When wurtzite ZnS (P63mc) (+3% uniaxial strain along [1-100]) is calculated with DFT-PBEsol, the average electron effective mass is 0.17 m_e. Experimentally, unstrained ZnS (P63mc) has an electron mass of 0.28 m_e (experimental value quoted from Madelung's 1992 compilation).
When trirutile MgTa2O6 (-1.6% [001] uniaxial strain) is calculated with DFT-PBEsol, the avg. transverse strain ε_T is 0.471 %.
We ran HSE06@PBE on tetragonal BiOI (P4/nmm) and found that its computed min. direct gap is 2.548 eV. Experiment gives it a smallest direct gap of 1.94 eV (298 K, optical absorption).
We ran DFT-PBE on Cs2MnAs2 (Cmcm) and found that its largest local spin magnetic moment μ_spin is 3.250 μB.
We ran DFT-PBEsol on rhombohedral ordered Si0.5Ge0.5 (R3m) and found that its a-axis lattice constant is 3.920 Å, its unit-cell parameter c is 38.38 Å, its mass per unit volume is 3.928 g/cm³, its nearest-neighbor distance averaged over all atoms is 2.384 Å, its shortest Ge–neighbor distance in the first coordination shell is 2.393 Å and its maximum first-shell Ge–neighbour separation r_max is 2.458 Å.
When orthorhombic TaVN2 (Pmm2) (-3% uniaxial deformation along [100], cell otherwise fixed) is calculated with PET-OMAD-S (machine-learned potential) (remark: without LO-TO splitting), the maximum zone-center phonon frequency (no LO-TO splitting) is 646 cm⁻¹.
When tetragonal GdCo4B4 (P4_2/nmc) is calculated with PBE+U, the formation enthalpy is -0.47 eV per atom.
We ran SevenNet-l3i5 (machine-learned potential) on monoclinic LuYTa2O8 (P2) and found that its volume is 12.6 Å^3/atom.